DFT results

## A15 Mo₃Ge, substitutional Ni on the Ge site (Ni_Ge), 1 in 8
HSE06 results
substitution energy: 0.81 eV

## orthorhombic TaTi₃C₄ in #65
r²SCAN results
density of states N(E) averaged over approximately EF ± 0.4 eV: 0.227 states/eV per atom

## alpha′-Ag₃In
PET-OMat-S (machine-learned potential) results
average volume per atom: 19.0 Å^3/atom
measured: volume 17.79 Å³/atom (diffraction)

## orthorhombic Mg₂AgF₅ in #63, neutral interstitial O (Oᵢ), 48-atom cell
GGA-PBEsol results
computed largest gap near EF: 1.862 eV
computed HOMO-LUMO gap: 0.022 eV

## tetragonal AgGa₂AsSe₂(100) in #119, 4.0 Å film
WC results
CBM depth below vacuum: 4.25 eV

## rhombohedral Al₂PAs in #166, neutral As-site vacancy (V_As), 32-atom cell
HSE12s results
density of states N(E) averaged over approximately EF ± 0.4 eV: 0.177 states/eV per atom

## Mg6IrPd2 in P-3m1, neutral Pd vacancy, 36-atom cell
GGA-PBEsol results
density of states N(E) averaged over approximately EF ± 0.4 eV: 0.359 states/eV per atom

## rhombohedral Au₃AgZn₄(112̄0) in #166, 6.6 Å film
GGA-PBEsol results
surface formation energy: 0.98 J/m²

## tetragonal NdSbTe in #129
r²SCAN+SOC results
remark: doubtful: the run may have ended in a false, metastable or unconverged electronic or spin state
net spin moment: 1.05 μB/atom

## Bi2Sb4Se4Te5 in Cm, sheet, 1 layer
N12 results
remark: doubtful: it includes the strain energy of another functional's geometry
heat of formation: -0.21 eV/atom

## tetragonal Zr₂TiO₆(101) in #136, 8.5 Å film
r²SCAN results
CBM depth below vacuum: 3.91 eV

## rhombohedral Sc₄Ag₂ZnGa in #166
r²SCAN results
lattice parameter along the a axis: 4.783 Å
c-axis lattice parameter: 23.46 Å
mass density: 5.687 g cm⁻³
mean nearest-neighbour distance: 2.904 Å
closest atom–atom distance: 2.878 Å

## KCr4O8 in I4/m, Fe substituting for Cr, 25% Fe
r²SCAN results
remark: doubtful: the run may have ended in a false, metastable or unconverged electronic or spin state
average distance from the impurity site to the 6 nearest atoms: 1.889 Å
relative change in volume per atom: -1.503 %

## stannite Cu₂ZnSiTe₄ in #121, substitutional Na on the Cu site (Na_Cu), 1 in 10
HISS results
computed largest gap near EF: 1.551 eV
computed HOMO-LUMO gap: 1.551 eV
measured: undoped Cu2ZnSiTe4 (stannite, I-42m): band gap 1.47 eV (300 K, direct)

## cubic PtSbTe in #198, substitutional Cu on the Pt site (Cu_Pt), 1 in 8
r²SCAN results
lattice parameter along the a axis: 6.599 Å
average distance from the impurity site to the 6 nearest atoms: 2.734 Å
relative change in volume per atom: -0.222 %

## Y2PtSi in Amm2
r²SCAN+SOC results
average volume per atom: 22.3 Å^3/atom

## hexagonal Fe₆Ga₂B in #189
GGA-PBEsol results
G_VRH: 80.47 GPa
polycrystalline Young's modulus (Hill): 207.3 GPa
elastic stiffness c11: 266.0 GPa
elastic stiffness c12: 123.1 GPa
elastic stiffness c13: 121.6 GPa
elastic stiffness c33: 210.5 GPa

## tetragonal WRu₂Si(110) in #123, 4.0 Å film
r²SCAN+SOC results
vacuum work function: 4.75 eV

## rhombohedral LiNiF₃ in #148
r²SCAN results
maximum local spin moment: 1.737 Bohr magnetons

## tetragonal W₂Mo(101) in #139, 11.9 Å film
HSE03 results
density of states N(E) averaged over approximately EF ± 0.2 eV: 0.619 states/eV per atom

## tetragonal Ru₂CoNi₂Al₅ in #123
PBEsol+DMFT results
largest paramagnetic-state d-shell local moment at long times: 0.284 Bohr magnetons
maximum instantaneous local moment of a d shell: 1.364 Bohr magnetons

## monoclinic Zr₃MoHf₂Ta₂C₄N₄ in #12
r²SCAN results
density of states N(E) averaged over approximately EF ± 0.4 eV: 0.299 states/eV per atom

## monoclinic RbO₃(001) in #14, 7.4 Å film
GGA-PBEsol results
computed Eg^dir: 0.765 eV

## SrAl2Po4 in I422
HSE06 results
computed Eg: 1.46 eV